With RPBE//rev-vdW-DF2, we obtain for CHOH* → COH* + H* on the Sc/Si-terminated ScSi(010) surface (lattice constants c < a < b) an E_a from the adsorbed reactant of 1.14 eV. With PBEsol, we obtain for a 2-atom Pd cluster on Cu(100) (lowest form found, unreacted with the surface) (remark: the same calculation in r2SCAN+rVV10 missed its lab check) a binding energy per atom relative to isolated adatoms (positive = bound) of 0.14 eV, a detachment energy of one atom to an isolated adatom of 0.28 eV, an energy per atom relative to the bulk metal of 0.39 eV and a mean adsorption energy per atom relative to free atoms (positive = exothermic) of 4.06 eV. Calculations on substitutional N at the O site in a-InGaZnO with In:Ga:Zn = 3:1:1 (at an O site originally bonded to Ga at 1.86 Å, Zn at 2.06 Å, In at 2.34 Å, In at 2.48 Å) with HISS (remark: a learned potential made the glass; not checked against measurements, and a related check on crystals missed; a single hole may be bound too weakly; one site in one model) yield a (0/+) CTL below the CBM of 0.52 eV, a (−/0) CTL below the CBM of 0.88 eV, a (0/+) CTL above the VBM of 2.71 eV and a (−/0) CTL above the VBM of 2.35 eV. Calculations on Mo(C₆H₆)₂ at the OH-terminated 4H-SiC(0001) surface, one OH per topmost Si (coverage 1.02 per nm², intact) with r²SCAN+rVV10 (remark: the gap nearly closes, so it's sensitive to the cell and method; an idealized termination) yield a total Bader charge summed over the adsorbate atoms, net of nuclear charge of 0.02 e and an adsorption-induced change in vacuum level, ΔE_vac of -0.07 eV. Calculations on an In atom (bonded to 5 O at 2.05 to 2.30 Å) in a-InGaZnO₄ (cooling rate 3 K/ps) (defect-free, quenched sample 8) with HSE06 on r²SCAN geometries (remark: such values missed their lab check, which had only other elements; a learned potential made the glass; the sign means little, as η is near 1) yield a quadrupole coupling constant C_Q of ¹¹⁵In of -320 MHz. With HSE06 on r²SCAN geometries, we obtain for an O atom (bonded to 4 Zn; 3.43 Å from the defect) at interstitial H (charge -1; as H on metal; nearest metals Zn at 1.6 Å, Zn at 1.7 Å, Zn at 2.7 Å, Zn at 2.8 Å and In at 2.8 Å) in amorphous indium-zinc oxide (1:5 In:Zn) (remark: such values missed their lab check; a learned potential made the glass; usually not the lowest form at this charge) a ¹⁷O QCC (C_Q) of 2.12 MHz. Calculations on the reaction RhF6* + Si* → RhF5* + SiF* on Si-terminated MnP-type RhSi(011) (axes b < a < c) with harmonic transition-state theory on RPBE//rev-vdW-DF2 (remark: the path may rise further; only an estimate, as no saddle converged) yield a log10 of the backward rate constant in site⁻¹ s⁻¹ at 300 °C and unit coverages of -6.6. Calculations on amorphous Al₂O₃ with one added Sb atom (charge +3, mean over cells' lowest sites) with r2SCAN (remark: a learned potential made the glass) yield an electrons lost by Sb according to Bader charge analysis of 1.97 e and a total spin moment of the cell of 0 μ_B. Calculations on Mg on B's site in cubic BAs (space group F-43m) (charge -1) with HSE06 (partly with r²SCAN force constants) + T-matrix (remark: not checked against measurements) yield a frequency of resonant phonon scattering of 3.2 THz. Calculations on B4-type AlN with 25% of its cation sites occupied by Sc, columnar dopant ordering along the c axis (stress-free, Al36Sc12N48 cell) with r2SCAN yield an a-axis length of 3.223 angstrom and a lattice constant c of 5.011 angstrom. With LDA, we obtain for wurtzite GaN with Zn on 12.5% of the cation sites and Hf on 12.5% of the cation sites (stress-free, one quasi-random Ga36Zn6Hf6N48 cell) (remark: the same calculation in r2SCAN+rVV10 missed its lab check) an optical dielectric constant normal to the c-axis of 6.19 and an out-of-plane optical dielectric constant (parallel to c) of 6.48. Calculations on gaseous TiCl2(NEt2) (name: dichloro(diethylamido)titanium) with ωB97X-D3(BJ) yield a charge on the Ti atom from Hirshfeld population analysis (HPA) of 0.46 e, a Hirshfeld charge on each Cl atom of -0.23 e, a q_Hirshfeld(NEt2) of -0.01 e, an unpaired spin population on titanium from Hirshfeld analysis of 1.00, a Hirshfeld spin density on each chlorine atom of 0.01 and a Hirshfeld spin population ρ_s(NEt₂) of -0.02. Calculations on a gain peak (mostly the antisymmetric C-H stretch of CH3 bonded to C) in the infrared difference spectrum (after less before, reacting groups only, field normal to the surface, 20 cm-1 line width) of the step N-H* + Hf(NEtMe)4 → N-Hf(NEtMe)3* + HNEtMe on NH₂/H-terminated AlN(101̄0) (one NH₂ on each surface Al, one H on each surface N) (0.9 nm² cell) with r²SCAN+rVV10 (remark: not checked against measurements; noisy force constants; the product may have lower forms) yield an increase in infrared intensity per cell (equivalent single line of the same height) of 27 km/mol. Calculations on the transition state in the aqueous cleavage of the Al-O bond of [Al(OH)3-OSi(OH)3]⁻ (a cluster model of a silicate of Al) by OH⁻ (3 further explicit waters, etchant at 1 mol/L, hydrolysis; at this point: Al-O breaks) with ωB97M-V/SMD//B3LYP-D4 (remark: continuum solvation is poor at so high a charge) yield an Al-O Wiberg bond order (bond to the leaving group) of 0.16, a partial charge on the central Al from IAO population analysis of 1.45 e and an intrinsic atomic orbital (IAO) charge of the departing oxygen of -1.04 e. With r²SCAN+rVV10, we obtain for N2O adsorbed on Si0.5Ge0.5(100)-(2×1), with one H on each dimer atom (coverage 0.82 per nm², intact) (remark: one random arrangement of the alloy; at best metastable, as a reacted form is lower in r2SCAN+rVV10) a minimum non-bonding separation of adsorbate O from surface Ge of 3.47 angstrom, a largest Δd(N-O) on adsorption of 0.002 angstrom and a largest change in d(N–N) from the free to the adsorbed molecule of -0.001 angstrom. With r²SCAN+rVV10, we obtain for EtSH adsorbed on Si(111), with one CH3 on each top Si atom (coverage 0.87 per nm², intact) a total Bader charge summed over the adsorbate atoms, net of nuclear charge of 0.00 e and an adsorption-induced change in vacuum level, ΔE_vac of 0.18 eV. With B3LYP-D4/C-PCM, we obtain for the first transition state in the aqueous cleavage of the Ge-Ge bond of GeH(GeH3)(OH)-GeH3 (a cluster model of germanium) by F⁻ (3 further explicit waters, etchant at 1 mol/L, direct path with no adduct; at this point: Ge-F forms and Ge-Ge breaks) a Ge-Ge bond distance (bond to the leaving group) of 3.291 angstrom, an imaginary frequency magnitude of 78 cm-1, an interatomic distance r(Ge-F) for the developing bond of 1.856 angstrom and a ∠(incoming group···central atom–leaving group) of 164 degrees. With PBE0-D3(BJ)//ωB97X-D3(BJ), we obtain for the gas-phase dissociative ionization e⁻ + HfCp2Cl2 → HfCpCl2 + Cp⁺ + 2 e⁻ (remark: not checked against measurements) a thermochemical reaction threshold ΔE(0 K) of 12.11 eV. Calculations on the gas-phase reaction SeCl(NEtMe) → SeCl + NEtMe with PBE0-D3(BJ) (remark: not checked against measurements) yield a BDE_298 of 224.0 kJ mol⁻¹ and a ΔrS(298 K, 1 bar) of 171 J/(mol K). Calculations on the B1-TiN(111)/fcc-Ir(111) interface with N-terminated TiN (listed from the bottom up, matched at 13:16 surface cells, strained by up to 0.4%, each crystal's close-packed rows turned from the last one's by 14°) with r2SCAN (remark: this method missed its lab check; an idealized interface) yield a work of adhesion between TiN (bottom) and Ir (top) of 1.85 J m⁻². Calculations on the third intermediate in the aqueous cleavage of the Al-O bond of Al(OH)2(H2O)-OSi(OH)3 (a cluster model of a silicate of Al) by H2O2 (keeping its O-O bond) (3 further explicit waters, etchant at 1 mol/L, a path on which the metal first binds the new group; at this point: with the bond whole and a new group other than water on the metal) with B3LYP-D4/C-PCM yield an Al-O bond distance (bond to the leaving group) of 1.980 angstrom. Calculations on substitutional Hf at a site 1.2 Å below the Rh(110) surface with BEEF-vdW on rescaled rev-vdW-DF2 geometries (remark: the same calculation in rev-vdW-DF2 missed its lab check on pure metals) yield a substitution energy E_sub (Hf on the Rh site, elemental solid reference states) of -2.86 eV and a segregation energy E_seg with respect to the same type of site at a depth of 5.2 Å (negative if this site is favoured) of -0.30 eV. Calculations on a Hfᵢ center in baddeleyite-type HfO₂ (charge -1, spin 1/2, about C1 symmetry, nucleus: Hf with 7 O at 2.03 to 2.27 Å, 5.09 Å from the atom with the most spin) with PBEsol on HSE06 geometries (remark: hardly checked against measurements for such a metal; the orbital term is left out, and may be large; the isotropic part lacks core polarization) yield an A_iso(¹⁷⁷Hf) of 10.5 MHz and a ¹⁷⁷Hf anisotropic hyperfine parameter b (A∥ = a + 2b) of -0.36 MHz. Calculations on gaseous PbOCl2⁻ (doublet, anion of: dichlorooxolead) with ωB97X-D3(BJ) yield a harmonic vibrational frequency of mode 1 of 6 (ascending order) of 89 cm-1, a harmonic vibrational frequency of mode 2 of 6 (ascending order) of 94 cm-1, a harmonic vibrational frequency of mode 3 of 6 (ascending order) of 118 cm-1, a harmonic vibrational frequency of mode 4 of 6 (ascending order) of 247 cm-1, a harmonic vibrational frequency of mode 5 of 6 (ascending order) of 271 cm-1 and a harmonic vibrational frequency of mode 6 of 6 (ascending order) of 440 cm-1. Calculations on isolated Ta atom on defective free-standing ML 1H-WSe₂ (one V_Se, upper Se sublayer) with r²SCAN+rVV10 (remark: not checked against measurements; from below, a trap on the path costs more to leave; assumes that the spin changes freely) yield a top-to-bottom penetration barrier (E_b) from the as-landed adsorbed state of 4.37 eV and a bottom-to-top penetration barrier (E_b) from the as-landed adsorbed state of 0.02 eV. With PBEsol, we obtain for La₃Ta₂N₆ (space group I4/mmm, No. 139) (r2SCAN structure) a ballistic conductance per unit area across the (001) plane of 0.0449 ×10¹⁵ S/m², a ballistic conductance per unit area across the (100) plane of 0.252 ×10¹⁵ S/m², a ballistic conductance per unit area across the (110) plane of 0.269 ×10¹⁵ S/m², a ballistic conductance per unit area across the (101) plane of 0.247 ×10¹⁵ S/m² and a ballistic conductance per unit area across the (111) plane of 0.266 ×10¹⁵ S/m². Calculations on an O atom (neighbours Ga at 1.85 Å (which has 4 O), Zn at 1.89 Å (4 O), Zn at 1.93 Å (3 O); 3.22 Å from the defect) at an O vacancy holding one H (charge 0; as H on metal; the missing O was bonded to 1 Ga and 3 Zn; nearest metals Ga at 1.8 Å, Zn at 2.1 Å, Zn at 2.2 Å, Zn at 3.0 Å and Ga at 3.3 Å) in amorphous Ga-Zn oxide (Ga:Zn = 1:2) with LAK on r²SCAN geometries (remark: not checked against measurements; a learned potential made the glass; this form is never the stable one in HSE06) yield a contact hyperfine parameter for O-17 of -57.9 MHz, a ¹⁷O hyperfine principal value (smallest in magnitude) of -48.7 MHz, a ¹⁷O hyperfine tensor eigenvalue of second-largest magnitude of -48.7 MHz and a principal value of A(¹⁷O) with the largest magnitude of -76.4 MHz. Calculations on RhHg₂ (space group P4/mmm, No. 123) with RPBE yield a unit cell dimension a of 4.706 angstrom and a lattice parameter c of 3.081 angstrom. Experimentally, it has a = 4.551, c = 2.998 Å (diffraction). With LDA on r²SCAN+rVV10 geometries, we obtain for an unsupported (112̄0) nanosheet of 10 cation layers taken from the wurtzite polymorph of GaN (P6_3mc) (with 1 HCl taken up on each face per 29 Å² cell) (remark: not checked against measurements; sensitive to the arrangement of H) an unsigned vacuum potential jump ΔV_vac between opposite faces of 0.00 eV. With ωB97M-V//ωB97X-D3(BJ), we obtain for the gas-phase dissociative ionization e⁻ + SbH2(SMe) → SbH2 + SMe⁺ + 2 e⁻ (remark: not checked against measurements) a thermochemical reaction threshold ΔE(0 K) of 11.53 eV. Calculations on rutile-phase TiO₂ containing 2 Ga in place of Ti and 1 vacant O site per 8 formula units (lowest arrangement found, (001) film at 0% biaxial strain, space group Cm, the ideal rutile cell's axes a ≤ b, single domain at 0 K and fixed strain) with r²SCAN+rVV10 with its own Born charges and ε∞ (remark: this method missed its lab check; functionals disagree on whether it's polar; undoped rutile TiO2 comes out much too soft) yield an a-axis static dielectric constant of 283, an ε_b(0) of 283 and a static k value in the c direction of 52.0. Calculations on H₂O on alpha-cristobalite SiO₂(101) bearing 4.9 surface NH₂ groups per nm² (coverage 0.61 per nm², intact) with CCSD(T)-corrected RPA+rSE//r²SCAN+rVV10 (remark: not checked against measurements; the surface is metastable, as it has a lower form) yield an energy of adsorption, negative when adsorption is favorable of -0.49 eV.